Calculated properties

At the r2SCAN level, a (101̄0)-oriented Al5 Ni1 surface [P3̄m1] (4.9-Å-thick slab) (remark: doubtful) shows a density of states within about 0.2 eV of the Fermi level of 0.439 states/eV per atom.
At the PBEsol level, the (001) surface of Cs2Po5 [C2/m] (10.6 Å film) shows an ionization energy of 3.21 eV.
According to MACE-MPA-0 (machine-learned potential), a neutral missing As atom in Al1 As4 Ga2 In1 [I4̄2m] (32-atom simulation cell, with respect to the elemental phases) has a formation energy of 2.46 eV.
At the r²SCAN+D3(BJ) level, Bi substituting for Se (site 3 of 4) in AuPSe4 [P-1] (1 in 24) shows a lattice constant a of 5.943 Å, a lattice constant b of 7.351 Å, a lattice constant c of 8.069 Å, a mean distance from the doped site to its 2 nearest neighbours of 2.714 Å and a change in volume per atom of -1.118 %.
At the LAK level, Sb3 Sr4 [I4̄3d] shows a density of states within about 0.4 eV of the Fermi level of 0.747 states/eV per atom.
According to r²SCAN-L, a (101̄1)-oriented Au3 Cu1 surface [P6₃/mmc] (10.1-Å-thick slab) has a density of states within about 0.2 eV of the Fermi level of 0.274 states/eV per atom.
At the HSE06+D3(BJ) level, InGaSe2 [Pmma] shows a calculated widest gap near the Fermi level of 1.467 eV and a calculated gap between filled and empty levels of 1.467 eV.
According to PBEsol, a substitutional Sc impurity at the Te site in alpha-TeO₂ [P4₁2₁2] (1 in every 16 substituted) has a substitution energy of -4.76 eV.
According to PBEsol, a (110)-oriented Cs2 F6 Na1 Ti1 surface [Fm3̄m] (6.2-Å-thick slab) has an ionization energy of 1.89 eV.
At the HSE06 level, the (10-10) surface of Sc3Ga4Ge2 [P-62m] (5.9 Å film) (remark: doubtful: it includes the strain energy of another functional's geometry) shows a surface energy of 0.92 J/m2.
At the r2SCAN level, a neutral missing La atom in La2 Pd4 Sc1 Si3 [P4̄m2] (30 atoms per supercell) shows a mean outward shift of the defect site's first shell of neighbours of -0.031 Å and a largest shift of a host atom of 0.236 Å.
According to r2SCAN, a substitutional Cd impurity at the Al site (4-fold site) in Al3 Cu1 La2 Zn4 [P4̄m2] (with 16.7% cadmium) has a density of states within about 0.4 eV of the Fermi level of 0.482 states/eV per atom.
At the PET-OMAD-S (machine-learned potential) level, neutral Bi on the Y site (site 1 of 2) in Bi1 Sn5 Y8 [I4̄] (28-atom simulation cell, with respect to the elemental phases) shows a formation energy of 1.66 eV.
According to MACE-MPA-0 (machine-learned potential), a substitutional Ni impurity at the Ag site (12-fold site) in Ag3 Cu4 [I4/mmm] (1 in every 15 substituted) has a substitution energy of 0.72 eV.
At the r2SCAN level, a (100)-oriented Cu1 Ni1 Zr4 surface [I422] (6.5-Å-thick slab) shows a surface energy of 1.89 J/m2.
According to r²SCAN+SOC, a (100)-oriented Hg3 Se4 Zn1 surface [I4̄2m] (15.0-Å-thick slab) (remark: doubtful: it includes the strain energy of another functional's geometry) has a surface energy of 0.42 J/m2.
At the HSEsol level, a (112̄0)-oriented Nb2 Ru3 Ti1 surface [P3̄m1] (8.8-Å-thick slab) shows a calculated band gap of 0.00 eV.
According to PET-OMAD-S+D3(BJ) (machine-learned potential), S1 Se7 Sn2 Zr2 [P3m1] has a bulk modulus of 43 GPa.
According to N12, a substitutional Ru impurity at the Rh site (site 2 of 2) in Al5 Cu1 Rh4 [P4/mmm] (1 in every 16 substituted) has a density of states within about 0.4 eV of the Fermi level of 0.244 states/eV per atom.
According to HSE06, InGaO₃ II has a calculated band gap of 3.31 eV. Experiment gives InGaO3 (β-Ga2O3 type, C2/m) a band gap of 3.3 eV (approximate).
According to r2SCAN, 1T-NbS₂ [P3̄m1] has a density of states within about 0.4 eV of the Fermi level of 0.518 states/eV per atom.
According to r²SCAN+D3(BJ)-ATM, a (010)-oriented Al2 Ga1 P1 Sb2 surface [Cm] (6.3-Å-thick slab) has an ionization energy of 5.26 eV.
At the OFR2 level, N1 Ti5 [C2/c] (remark: doubtful: it includes the strain energy of another functional's geometry) shows a formation energy of -0.73 eV/atom.
At the PBEsol level, a (101̄0)-oriented Al1 C1 Ta1 Zr1 surface [P6₃mc] (10.9-Å-thick slab) shows a density of states within about 0.2 eV of the Fermi level of 0.602 states/eV per atom.
At the r²SCAN+SOC level, YPd3AuB [P6/mmm] shows a density of states within about 0.4 eV of the Fermi level of 0.371 states/eV per atom.
At the r2SCAN level, a (110)-oriented Au1 Ni1 Pd2 surface [P4/mmm] (5.9-Å-thick slab) shows a density of states within about 0.2 eV of the Fermi level of 0.553 states/eV per atom, a spin polarisation near the Fermi level of -58.50 % and a largest spin moment on one atom of 1.314 μB.
At the r2SCAN level, a neutral native Na interstitial in Al1 Na1 P2 S6 [Fdd2] (40 atoms per supercell) (remark: doubtful) shows a net spin moment of the cell of 0.500 μB and a largest spin moment on one atom of 0.045 μB.
At the PBEsol level, a substitutional Pd impurity at the Co site (site 2 of 2) in Al4 Co3 Fe1 [P4/mmm] (1 in every 12 substituted) (remark: doubtful) shows a net spin moment of the cell of 0.708 μB.
At the r²SCAN+rVV10 level, Nb4GeSe8 [C2/m] shows a formation energy of -0.90 eV/atom.
At the r2SCAN level, thortveitite-type Y₂Si₂O₇ shows a volume of 13.0 Å³/atom. Experimentally, it has a volume of 12.92 Å³/atom (280 K, diffraction).
At the HSE06 level, a neutral B vacancy in Ba3Rh7B2 [C2/m] (36-atom cell, from the pure elements) (remark: doubtful: it includes the strain energy of another functional's geometry) shows a formation energy of 2.91 eV.
According to HSE06, a (100)-oriented Mg1 Pb1 Se2 surface [C2/m] (10.1-Å-thick slab) has a mean distance to the nearest neighbour of 2.729 Å, a distance between the film's outermost nuclei of 8.207 Å and a shortest distance between two atoms of 2.536 Å.